Computed values

- tetragonal CoNiCu(1 0 0) in #129, slab thickness = 3.7 Å: r2SCAN+SOC density of states within about 0.2 eV of the Fermi level 0.770 states/eV per atom, largest spin moment on one atom 2.060 μB, largest orbital moment on one atom, in size 0.098 μB
- tetragonal SrMg$_{2}$Ag$_{4}$(1 0 0) in #139, slab thickness = 10.7 Å: PBEsol (remark: doubtful) density of states within about 0.2 eV of the Fermi level 0.446 states/eV per atom
- FInO₃Se in No. 2: WC theoretical smallest direct gap 3.521 eV
- hexagonal Zr$_{3}$FeAl$_{3}$Si$_{2}$(10$\bar{1}$0) in #189, slab thickness = 5.7 Å: PBEsol surface energy 1.78 J/m²
- tetragonal KTlCl$_{2}$ in #123, Sr$_{K}$, substitution level 1/8: mBEEF substitution energy 0.12 eV
- orthorhombic Al$_{6}$As$_{5}$Sb in #21, neutral Sb$_{Al}$ (next to 4 As), 24-atom host supercell, chemical potentials taken from the elemental phases: LDA (remark: doubtful: it includes the strain energy of another functional's geometry) formation energy 2.40 eV
- monoclinic HfTa$_{4}$Nb$_{2}$C$_{7}$ in #12, neutral V$_{Ta}$ (site 2 of 2), calculated in a cell of 28 atoms: r2SCAN density of states within about 0.4 eV of the Fermi level 0.248 states/eV per atom
- La5YAg4 in P4/mmm, (110) surface, 5.3 Å film: HSE06 theoretical band gap 0.00 eV
- rhombohedral ordered Cs$_{0.2}$Rb$_{0.8}$I(11$\bar{2}$0) in #166, slab thickness = 5.2 Å: SG4 ionization potential 5.33 eV
- W2S3Te in Cm, sheet, 3 layers: r2SCAN+D3(BJ) (remark: doubtful) electron affinity 5.85 eV
- rhombohedral TiMoS$_{3}$Se in #160, neutral V$_{Mo}$, calculated in a cell of 24 atoms: rev-vdW-DF2 mean outward shift of the defect site's first shell of neighbours 0.023 Å, largest shift of a host atom 0.387 Å
- trigonal TaSn$_{3}$S$_{8}$ in #164, neutral V$_{S}$ (site 1 of 4), calculated in a cell of 36 atoms: LDA density of states within about 0.4 eV of the Fermi level 0.176 states/eV per atom
- CsLiPbSe2 in C2/m, (110) surface, 8.6 Å film: HSE06 theoretical band gap 2.68 eV
- hexagonal Ni$_{5}$Si in #189: HSE06 density of states within about 0.4 eV of the Fermi level 0.704 states/eV per atom
- rhombohedral HfTi$_{4}$C$_{2}$N$_{3}$ in #160: r2SCAN+SOC density of states within about 0.4 eV of the Fermi level 0.328 states/eV per atom
- monoclinic HfZr$_{3}$Zn$_{2}$In$_{5}$ in #6: r2SCAN volume 20.7 Å³ per atom
- trigonal ScHf$_{2}$N$_{3}$(10$\bar{1}$0) in #164, slab thickness = 11.0 Å: SOGGA work function 4.07 eV
- Ni2CuAl2 in P3m1: TM (remark: doubtful: it includes the strain energy of another functional's geometry) formation energy -0.28 eV per atom
- orthorhombic IrAl$_{3}$ in #63: PET-OMAD-S (machine-learned potential) volume 15.0 Å³ per atom
- orthorhombic Fe$_{5}$Co$_{6}$Ge in #71, neutral V$_{Fe}$ (site 1 of 3), 24-atom host supercell, chemical potentials taken from the elemental phases: PBEsol formation energy 1.55 eV
- cubic CuS in #216: r2SCAN volume 17.4 Å³ per atom [lab value: CuS (P63/mmc): volume = 17.01 Å³/atom (diffraction)]
- monoclinic Sr$_{2}$Ag$_{2}$ZrS$_{5}$ in #12: optB88-vdW formation energy -1.57 eV per atom
- Sc3As2Te in I4/mmm, neutral As vacancy, 30-atom cell: PBEsol density of states within about 0.4 eV of the Fermi level 0.425 states/eV per atom
- tetragonal MnAgAl$_{2}$(1 1 0) in #123, slab thickness = 3.9 Å: PBEsol+DMFT largest lasting moment of a d shell in the paramagnet 3.474 μB, largest instantaneous moment of a d shell 3.624 μB
- tetragonal CrFe$_{2}$Rh in #139: OFR2 (remark: doubtful) net magnetic moment 0.68 μB per atom
- orthorhombic AuCu$_{4}$(0 1 0) in #71, slab thickness = 3.5 Å: HSE06 work function 4.40 eV
- orthorhombic Li$_{2}$FeBr$_{4}$ in #65, Cu$_{Fe}$, substitution level 1/4: HSE06 theoretical widest gap near the Fermi level 2.481 eV, theoretical gap between filled and empty levels 1.078 eV, net spin moment of the cell 13 μB, largest spin moment on one atom 3.700 μB
- orthorhombic Sr$_{2}$CaPd$_{3}$Sb$_{4}$ in #21, In$_{Pd}$ (8-fold site), substitution level 1/9: r2SCAN+rVV10 substitution energy 0.07 eV
- tetragonal IrPt$_{4}$Ni$_{5}$ in #123: r2SCAN volume 13.0 Å³ per atom
- hexagonal Pt$_{2}$B in #194, Pb$_{Pt}$, substitution level 1/16: r2SCAN substitution energy 1.11 eV
- monoclinic MgPd$_{7}$Sb$_{2}$As$_{2}$(1 0 0) in #12, slab thickness = 8.1 Å: v2-sregTM theoretical band gap 0.00 eV
- monoclinic ordered Ge$_{0.625}$Si$_{0.375}$ in #6, Mn$_{Si}$ (site 2 of 3), substitution level 1/24: HSEsol (remark: doubtful) net spin moment of the cell 3 μB